Calculated properties

## HfV2WN2 [P4mm]
PET-OMat-S (machine-learned potential) results
Hill-averaged shear modulus G$_H$: 119.6 GPa
polycrystalline Young's modulus (Hill): 309.4 GPa
elastic constant C$_{11}$: 388.8 GPa
elastic constant C$_{12}$: 205.1 GPa
elastic constant C$_{13}$: 159.3 GPa
elastic constant C$_{33}$: 420.1 GPa

## MnFeCl4, sheet
r²SCAN results
magnetic moment: 1.50 Bohr magnetons per atom

## HfPtS$_2$Se$_2$ [P3m1, trigonal], under uniaxial strain of +1% in the [1$\bar{1}$00] direction
MACE-MPA-0+D3(BJ) (machine-learned potential) results
E$_{strained}$ − E$_{unstrained}$: 0.734 meV per atom
σ (uniaxial, tension positive): 1.095 GPa

## Ti6BSi2 [P-62m]
r²SCAN results
mean atomic volume: 14.6 A^3/atom
lab value: volume 14.86 Å³/atom (diffraction)

## C$_4$Ti$_3$Zr$_3$ [P3m1, trigonal]
MACE-MPA-0 (machine-learned potential) results
lowest zone-centre optic mode frequency (negative when imaginary): -43.24 1/cm

## zincblende aluminum arsenide [F$\bar{4}$3m, cubic]
PBE0@PBE results
calculated band-gap energy: 2.73 eV
lab value: band gap 2.16 eV (298 K)

## Cu [Fm-3m]
MS2 results
electronic density of states near the Fermi level (within about 0.2 eV): 0.291 states/eV per atom
Fermi-surface average of v$_F$: 11.08 10⁵ m/s
Hill-averaged shear modulus G$_H$: 71.02 GPa
polycrystalline Young's modulus (Hill): 189.9 GPa
elastic constant C$_{11}$: 238.8 GPa
elastic constant C$_{12}$: 172.6 GPa
lab value: shear modulus 45.5 GPa (polycrystal, 293 K), Young's modulus 130 GPa (soft), C11 169 GPa (cubic, 298 K), C12 122 GPa

## AlCsSeTe [Fmmm, orthorhombic]
GW (G0W0@PBE) results
calculated lowest direct band-gap energy E$_{dir}$: 3.525 eV

## gallium telluride, ultrathin sheet
PBEsol results
electron affinity χ: 3.82 eV

## PdPt$_3$Si$_4$ [Pm, monoclinic], -0.8% equibiaxial strain in (001)
PBE results
distance from Pd to its farthest first-shell neighbor: 2.932 Å
relative change in the (001) interplanar spacing: 0.779 %

## AgNiSi$_4$ [P4/mmm, tetragonal]
r²SCAN results
calculated band-gap energy: 0.00 eV

## CoHfNiY [Pmc2$_1$, orthorhombic], under uniaxial strain of +2.4% in the [100] direction
PBEsol results
calculated band-gap energy: 0.00 eV